compound, symmetry, case, theory, remark, calculated band gap [eV], experiment
TiNbCN, Cm, +0.75% biaxial strain in the (001) plane, PBEsol, -, 0.00, -
GaSe, -, "sheet, on the lattice of GaTe", HSE06+D3(BJ), -, 1.02, -
tetragonal AsIn2P, P-4m2, -, LDA, doubtful: the gap is so narrow that the bands may be crossed or inverted, 0.10, -
trigonal CNNb2, P3m1, +3% biaxial strain in the (0001) plane, PBE, -, 0.00, -
pyrochlore O7Pb2Ta2, -, -, HSE06@PBE, -, 3.06, -
monoclinic Ge2Ni3PtSi2, Pm, +2% uniaxial strain along [001], LDA, -, 0.00, -
tetragonal Pt5SiTl, P4/mmm, "+2.25% biaxial strain in the (001) plane, other dimensions held", PBEsol, -, 0.00, -
tetragonal AlBi2O6Sc, P4/mmm, -, SCAN, -, 1.05, -
cubic F6In2Si, Fm-3m, -, PBEsol, -, 3.68, -
tetragonal GeHfO8Si2, I-4m2, on the lattice of HfSnSi2O8, PBE, -, 0.84, -
monoclinic NiPd2PtSi4, Pm, -0.75% biaxial strain in the (001) plane, LDA, -, 0.00, -
3R-MoSe2, R3m, +1% biaxial strain in the (0001) plane, GFN1-xTB (tight binding), doubtful: it relaxed to a cell whose proportions differ from the given one's by over 8%, 0.89, "MoSe2 (R3m): optical gap = 1.54 eV (nanostructure, 1 layer, photoluminescence)"
trigonal Al2AsInP2, P3m1, +1.12% shear strain between [1-100] and [11-20], GW (G0W0@PBE), -, 1.12, -
Mg2Cl3Br, P3m1, -, GLLB-SC, -, 7.93, -
hexagonal CuO, P63/mmc, at 2.5 GPa, LDA, -, 0.00, -
monoclinic AsGa2InP2, Cm, -, PBEsol, -, 0.81, -
orthorhombic Li2O3Te, Cmm2, -, HSE06@PBE, -, 3.68, -
trigonal F6K2Sn, P-3, -, r2SCAN, -, 6.27, -
tetragonal Ba2O6SnZr, P4/mmm, +0.5% uniaxial strain along [100], PBEsol, -, 2.33, "unstrained BaZr0.5Sn0.5O3 (alloy, Pm-3m): band gap = 4.2 eV (UV-vis diffuse reflectance at room temperature)"
rhombohedral AgCl2Li, R-3m, +1% uniaxial strain along [0001], GW (G0W0@PBE), -, 4.37, -
orthorhombic GeSeSnTe, Pmc21, "+2% biaxial strain in the (100) plane, other dimensions held", r2SCAN+rVV10, -, 0.65, -
tetragonal Hg5S2Te3, I4/mmm, on the lattice of In5Te3S2, PBEsol, -, 0.00, -
ReS4V, -, "two-dimensional (2D) nanosheet, +4.5% uniaxial strain along a shortest lattice vector, other dimensions held", HSE06, -, 1.21, -
Bi4GeSnTe8, -, "two-dimensional (2D) nanosheet, +3% uniaxial strain in its plane, at right angles to a shortest lattice vector", rev-vdW-DF2, -, 0.53, -
diamond cubic Si, Fd-3m, -, HSEsol, -, 1.13, "band gap = 1.12 eV (diamond cubic, 300 K, absorptance spectroscopy with Tauc analysis)"
w-BN, P63mc, -1% biaxial strain in the (10-10) plane, HSE06, -, 6.52, "unstrained BN (hexagonal (h-BN), P63/mmc): band gap = 5.8 eV (reflection)"
LiPF6, R-3, +1% biaxial strain in the (0001) plane, PBEsol, -, 7.52, -
tetragonal NNb, I41md, -, HSEsol, -, 0.87, "NNb (Fm-3m): band gap = 0 eV (a metal, no gap)"
orthorhombic GeO6Ti2, C222, -, optB88-vdW, -, 3.60, -
HfS2, -, two-dimensional (2D) nanosheet, rSCAN, -, 1.70, -
γ-CuTi, P4/nmm, at 16 GPa, r2SCAN, -, 0.00, -
hexagonal CoFe, P-6m2, +6.75% shear strain between [0001] and [11-20], PBE, not the ground state, 0.00, "unstrained CoFe (phase not stated): band gap = 0 eV (metallic, no gap)"